First-principles data

r2SCAN+rVV10 run on SbAs (100) surface (Pbam) finished: ionization potential (IP) = 4.22 eV
r2SCAN+U+rVV10 run on MoF3 (R-3c) finished: V/N = 13.5 Å³/atom [experiment: volume 14.10 Å³/atom (diffraction)]
r2SCAN+rVV10 run on TaCuF8 (P2/c) (remark: the magnetic order is undecided) finished: maximum local magnetic moment = 1.21 Bohr magnetons, magnetisation μ_0M = 0.18 T, magnetic energy difference ΔE = E_other − E_FM (lowest-energy other order) = 0.0 meV per magnetic atom
r2SCAN+rVV10 run on MgSc2GeP4 (Pm) finished: mass per unit volume = 3.23 g/cm3, energy relative to the most stable decomposition products = 59 meV/atom, crystal binding energy relative to isolated atoms = 4.56 eV per atom, total DOS at the Fermi energy = 0.05 per eV per atom